crystal	space group	case	observed	method	remark	result
orthorhombic TiBaSb2	Cmcm, orthorhombic	-	-	DFT (PBEsol)	-	formation energy -0.65 eV/atom
monoclinic Ba2SiO4	P21/m, monoclinic	biaxial ε_∥ = -1.2%, (100) plane	-	DFT (PBEsol)	-	energy relative to the unstrained cell 1.552 meV/atom; mean in-plane stress, positive in tension -1.079 GPa
Ag3ClI2	Imm2	-	-	N12-SX	-	calculated band gap 2.25 eV
MoO2	Pa-3	+3.6% shear strain between [001] and [110]	-	optB88-vdW	-	magnetic moment 0.59 μB/atom
trigonal SnP2O6F2	P-3, trigonal	-	-	DD-r²SCANH	-	calculated smallest direct gap 9.640 eV
monoclinic Na2Ba2Te2Se	C2/m, monoclinic	-	-	DFT (PBEsol)	-	formation energy -1.38 eV/atom
monoclinic OsS2Br12	C2/m, monoclinic	-	-	rVV10	-	largest spin moment on one atom 1.215 μB
triclinic RhPd3La4	P-1, triclinic	biaxial ε_∥ = -2%, (001) plane	-	hybrid DFT (HSE06)	-	density of states within about 0.4 eV of the Fermi level 0.574 states/eV per atom; energy relative to the unstrained cell 6.025 meV/atom; mean in-plane stress, positive in tension -1.928 GPa
Sc3VHf3N8	R-3m	-	-	HSEsol	-	calculated band gap 0.00 eV
monoclinic AlBi2S4I	C2/m, monoclinic	-	-	PET-MAD-S 1.6 (machine-learned potential)	-	lowest optical phonon at the zone centre (negative if imaginary) 36.74 cm⁻¹
trigonal Tl2TaTi3C2	P3m1, trigonal	-	-	r²SCAN+SOC	-	density of states within about 0.2 eV of the Fermi level 0.342 states/eV per atom
tetragonal AlScMgTe4	I-4, tetragonal	ε_[110] = +1%, uniaxial	-	DFT (r2SCAN)	doubtful	hole mass (harmonic mean over directions) 0.978 m_e
Ni2Si	Fm-3m	-	Ni2Si (P63/mmc): volume 10.22 Å³/atom (diffraction)	optB86b-vdW	-	volume 12.3 Å³/atom
Cu7Ag	Fm-3m	-	-	DFT (PBEsol)	-	density of states within about 0.2 eV of the Fermi level 0.317 states/eV per atom
C26H28N4O2	P21/c	-	volume 9.32 Å³/atom (243 K, diffraction)	rVV10	-	volume 8.9 Å³/atom
rhombohedral AlB4P3As2	R3m, rhombohedral	-	-	GFN1-xTB (tight binding)	-	lowest optical phonon at the zone centre (negative if imaginary) 50.79 cm⁻¹
trigonal AlFeCu2O4	P312, trigonal	-	-	rigid-ion Morse (force field)	-	volume 10.4 Å³/atom
Sc3NiZn2	P-3m1	at 9 GPa	-	DFT (PBEsol)	-	density of states within about 0.2 eV of the Fermi level 0.658 states/eV per atom
monoclinic AlInPSb	P21/m, monoclinic	-	-	TPSS	-	density of states within about 0.2 eV of the Fermi level 0.311 states/eV per atom
SrNiPb2	Cmcm	at 4.5 GPa	-	TM	-	density of states within about 0.2 eV of the Fermi level 0.559 states/eV per atom
orthorhombic Cu2AgTi	Pmm2, orthorhombic	-	-	DFT (LDA)	-	density of states within about 0.2 eV of the Fermi level 0.462 states/eV per atom
rhombohedral SnMgCl6	R-3, rhombohedral	-	-	PBEsol+D3	-	hole mass (harmonic mean over directions) 0.890 m_e; shear modulus (Hill average) 22.19 GPa; Young's modulus (Hill average) 55.68 GPa; elastic constant C11 63.32 GPa; elastic constant C12 20.53 GPa
Ru2GeSi	P21	+1.2% biaxial strain in the (010) plane	-	DFT (PBEsol)	-	energy relative to the unstrained cell 3.192 meV/atom; mean in-plane stress, positive in tension 3.268 GPa
tetragonal In3ZnCo4	P4/mmm, tetragonal	-	-	DFT (PBEsol)	-	density of states within about 0.2 eV of the Fermi level 0.665 states/eV per atom; shear modulus (Hill average) 69.05 GPa; Young's modulus (Hill average) 181.3 GPa; elastic constant C11 213.7 GPa; elastic constant C12 132.3 GPa; elastic constant C13 136.6 GPa